Calculated properties

| Crystal | Space group | System | Functional | Remark | Result | measured |
|---|---|---|---|---|---|---|
| monoclinic Hf3Se4Te2 | C2/m | - | rev-vdW-DF2 | - | V/N 26.8 Å^3/atom | - |
| Sc2GaAlN4 | P4mm | - | hybrid DFT (HSE06) | - | V/N 10.2 Å^3/atom | - |
| monoclinic C10H4Cl4N2O2 | C2/c | P = 3 GPa | HSE06+D3(BJ) | - | theoretical minimum direct band gap 3.549 eV | - |
| monoclinic C5F2BrI2N | P21/c | using the C5H2BrI2N cell parameters | DD-PBE0+SOC | - | theoretical band gap 4.30 eV | - |
| Si3TeO8 | C2 | - | DFT (PBEsol) | doubtful | directionally averaged hole effective mass (harmonic mean) 2.835 mₑ | - |
| hexagonal Co4RhNi | P-6m2 | - | PBEsol+SOC | - | near-Fermi-level density of states (DOS, window half-width ≈ 0.2 eV) 1.043 states/eV per atom; maximum local spin moment 1.702 Bohr magnetons; maximum absolute local orbital moment 0.076 Bohr magnetons | - |
| LiCuSO4 | I-4 | - | DFT (r2SCAN) | - | average electron effective mass 0.55 mₑ | - |
| monoclinic BaMnSb2O8 | C2/m | - | MACE-MPA-0 (machine-learned potential) | - | V/N 16.3 Å^3/atom | - |
| tetragonal Ca6SnSiO2 | P4/mmm | - | LAK | doubtful: it includes the strain energy of another functional's geometry | formation enthalpy -1.65 eV/atom | - |
| hexagonal V5Ge | P-62m | - | OFR2 | - | near-Fermi-level density of states (DOS, window half-width ≈ 0.2 eV) 1.131 states/eV per atom | - |
| ZnTiBr6 | R-3 | - | DFT (PBEsol) | - | formation enthalpy -1.12 eV/atom | - |
| tetragonal V2PdSi2 | P4/mbm | - | DFT (r2SCAN) | - | near-Fermi-level density of states (DOS, window half-width ≈ 0.2 eV) 0.835 states/eV per atom | - |
| orthorhombic TaCo6Ti5 | Cmmm | - | DFT (PBEsol) | - | unit-cell parameter a 4.168 Å; length of lattice vector b 12.50 Å; lattice parameter c 5.925 Å; ρ 8.324 g/cm3; average distance from each atom to its closest neighbor 2.538 Å; distance from titanium to the closest atom in its first coordination shell 2.530 Å | - |
| monoclinic Ba2InGaO5 | Cm | - | DFT (PBEsol) | - | V/N 15.9 Å^3/atom | - |
| tetragonal PoCl2 | P4/mmm | initialized in the P4/mmm phase | DFT (PBEsol) | - | single-crystal elastic constant C44 -6.33 GPa | - |
| tetragonal CoPtAgAl3 | I4/mmm | - | DFT (PBEsol) | - | speed of sound (shear waves, polycrystal) 2.290 km s⁻¹; θD from the mean sound velocity 318.9 K | - |
| tetragonal BaMg2Au2 | I4/mmm | - | vdW-DF3-opt2 | - | V/N 25.0 Å^3/atom | - |
| PbCu2O2 | I41/amd | - | hybrid DFT (HSE06) | - | theoretical minimum direct band gap 2.016 eV | PbCu2O2 (C2/c): band gap = 1.7 eV (powder, optical measurement) |
| NiNb2O6 | P42/mnm | - | DFT (PBEsol) | - | V/N 11.1 Å^3/atom | NiNb2O6 (Pbcn): volume = 11.09 Å³/atom (diffraction) |
| Heusler NbCo2Al | Fm-3m | at 4 GPa | DFT (PBEsol) | doubtful: the smearing may have much effect on the result | magnetic moment 0.50 μB/atom | NbCo2Al (Fm-3m) at ambient pressure: saturation moment per atom = 0.3375 μB |
| rhombohedral Gd6TaO12 | R-3 | - | MACE-MPA-0 (machine-learned potential) | - | incompressibility 146 GPa | - |
| Ti8SnGeN4O2 | Imm2 | - | DFT (PBEsol) | - | theoretical band gap 0.00 eV | - |
| orthorhombic HfPd6Al | Amm2 | - | DFT (PBEsol) | - | V/N 14.9 Å^3/atom | - |
| monoclinic In2O3 | C2/m | P = 4 GPa | DFT (r2SCAN) | - | directionally averaged hole effective mass (harmonic mean) 1.213 mₑ | - |